PET-OMAD-S (machine-learned potential) predicts that fcc Cu (under 6 GPa pressure) has a volume per atom of 10.9 A^3/atom. Experiment gives Cu (Fm-3m) at ambient pressure a volume of 11.81 Å³/atom (diffraction).

DFT (PBEsol) gives Mg4 S1 Se3 [Pm-3m] a volume per atom of 19.5 A^3/atom.